Simulation summary

We ran rVV10 on Ag2Se3 (silver selenide) (R-3m) and found that its volume per atom is 21.9 Å³ per atom.
When Hf2Sn3Te10 (hafnium tin telluride) (P-3m1) is calculated with rev-vdW-DF2, the theoretical electronic band gap is 0.00 eV.
When BiCrI6 (bismuth chromium iodide) (C2) is calculated with r2SCAN+rVV10, the formation energy is -0.86 eV per atom.
When Ba2HfSe4 (barium hafnium selenide) (P21/m) is calculated with HSE06, the average electron effective mass is 0.61 m_e.
We ran HSE06 on ordered InSb0.5As0.5 (P-6m2) and found that its theoretical electronic band gap is 0.00 eV. In experiments on InSb0.5As0.5 (alloy, zinc blende, F-43m), the band gap is 0.11 eV (film, 5 K, magneto-infrared transmission).
We ran HSE06 on the Nb-W compound Nb4W5 (I4/mmm) and found that its volume per atom is 16.5 Å³ per atom.
When Ti2N2Se (P63/mmc) is calculated with SCAN, the average DOS within approximately ±0.2 eV of the Fermi level is 0.082 states/eV per atom.
We ran HSE06 on K2NiF4-type Ca2GeO4 (I4/mmm) (+0.75% biaxial strain in the (001) plane) and found that its volume per atom is 11.8 Å³ per atom. Measurements on unstrained Ca2GeO4 (Pnma) find a volume of 14.46 Å³/atom (295 K, diffraction).
We ran r2SCAN+rVV10 on GaBN2 (Aem2) (2 GPa) and found that its volume per atom is 10.2 Å³ per atom.
When MgHgZnS3 (magnesium mercury zinc sulfide) (Imm2) is calculated with r2SCAN, the hole eff. mass (directional harmonic avg.) is 0.470 m_e.
We ran HSE06+D3(BJ) on C18H12Cl4 (P-1) (remark: doubtful: the cell isn't fully relaxed) and found that its volume per atom is 11.8 Å³ per atom.
When LiCd2InSe4 (lithium cadmium indium selenide) (I-42m) (under biaxial strain of +3% in the (001) plane, other dimensions fixed) is calculated with TASK, the theoretical electronic band gap is 2.37 eV.
We ran PET-OMat-S (machine-learned potential) on the Ti-V-Cu compound TiVCu (Cmmm) (at the lattice parameters of HfTiCu) and found that its modulus of rigidity (Hill average) is 20.94 GPa, its aggregate Young's modulus Y (VRH) is 55.46 GPa, its Poisson's ratio (Voigt–Reuss–Hill average) is 0.324, its speed of sound (longitudinal, polycrystalline) is 3.918 km s⁻¹, its shear sound speed (polycrystalline) is 1.998 km s⁻¹ and its θD from the mean sound velocity is 258.5 K.
When Rb2SiH6 (Fm-3m) (-3% equibiaxial strain in (111)) is calculated with vdW-DF2, the average electron effective mass is 0.43 m_e.
We ran r2SCAN on La2MnIr3As4 (P-4m2) and found that its density ρ is 10.53 g/cm3, its ⟨dNN⟩ is 2.653 angstrom, its a-axis length is 4.355 angstrom, its cell parameter along the c axis is 10.05 angstrom and its mean radius of the first coordination shell around the iridium site is 2.500 angstrom.
We ran r2SCAN on Ag2Cd2InGa (Pm) (+1.2% biaxial strain in the (001) plane) and found that its longest Cd bond length in the first coordination shell is 3.517 angstrom and its out-of-plane strain ε⊥ for the (001) orientation is -0.968 %.
When In4Al3Sb7 (indium aluminum antimonide) (R3m) (under biaxial strain of +3% in the (0001) plane, other dimensions fixed) is calculated with LDA, the theoretical electronic band gap is 0.00 eV.
When the Nb-Ta compound Nb11Ta (Cmmm) (3 GPa) is calculated with PBEsol, the volume per atom is 17.3 Å³ per atom.
When CoPt2Ni3 (Pmmm) (at 4 GPa) is calculated with r2SCAN (remark: doubtful: two programs disagree under PBEsol), the cell parameter along the b axis is 3.532 angstrom.
When L12 Fe3Ga (Pm-3m) is calculated with SevenNet-0 (machine-learned potential), the compression modulus is 182 GPa.
We ran TM on CrTiBr5 (Immm) (remark: doubtful: it includes the strain energy of another functional's geometry) and found that its formation energy is -0.95 eV per atom.
When V5RuGe2 (vanadium ruthenium germanide) (P-4m2) (-2.4% uniaxial strain parallel to [100]) is calculated with PBEsol, the average DOS within approximately ±0.2 eV of the Fermi level is 0.549 states/eV per atom, the strain-induced change in total energy is 8.240 meV atom⁻¹ and the axial stress under uniaxial loading (tensile positive) is -8.614 GPa.
When K2NiPbO4 (potassium nickel lead oxide) (P2/m) (moments aligned ferromagnetically) is calculated with AM05+U, the largest atomic spin magnetic moment is 1.763 Bohr magnetons.
We ran GAM on copper indium diselenide (CuInSe2) (C2/m) (remark: doubtful: it includes the strain energy of another functional's geometry) and found that its relative energy vs. R-3m ordering is -24.30 meV atom⁻¹.
We ran PET-OMat-S (machine-learned potential) on YMnNiGe2 (yttrium manganese nickel germanide) (I-4m2) and found that its volume per atom is 16.8 Å³ per atom.
We ran SevenNet-l3i5 (machine-learned potential) on ordered ScP0.8Sb0.2 (R-3m) and found that its modulus of rigidity (Hill average) is 32.23 GPa, its aggregate Young's modulus Y (VRH) is 86.34 GPa, its elastic stiffness c11 is 130.2 GPa, its elastic stiffness c12 is 69.76 GPa, its elastic stiffness c13 is 69.80 GPa and its elastic stiffness c33 is 127.8 GPa.
When AuTaBr6 (gold tantalum bromide) (R-3) (4 GPa) is calculated with HSE06, the volume per atom is 26.0 Å³ per atom.
When Na2Te5 (sodium telluride) (C2/m) is calculated with PET-MAD-S 1.6 (machine-learned potential) (remark: without LO-TO splitting), the ω_max(Γ) is 162 cm^-1.
We ran PET-OMat-S (machine-learned potential) on W2Ir3Co3 (Pm) and found that its volume per atom is 13.3 Å³ per atom.
When Y3NbO7 (yttrium niobium oxide) (Cmcm) (+2.4% equibiaxial strain in (001)) is calculated with PBE0, the theoretical electronic band gap is 5.21 eV.
When β-molybdenum digermanide (-1.2% equibiaxial strain in (100)) is calculated with MS2, the average DOS within approximately ±0.2 eV of the Fermi level is 0.147 states/eV per atom.
When ordered Na0.5K0.5InO (Cm) is calculated with r2SCAN, the average electron effective mass is 0.42 m_e.